First-principles data

## D024 Pd3Zr
PBE+D3 results
volume: 15.7 Å³ per atom
lab value: volume = 15.74 Å³/atom (diffraction)